Calculated properties

layered CoLiO2, +1.5% uniaxial strain parallel to [0001] / vdW-DF-cx / volume: 8 Å³ per atom; vs experiment: unstrained CoLiO2 (R-3m): volume 8.04 Å³/atom (298 K, diffraction)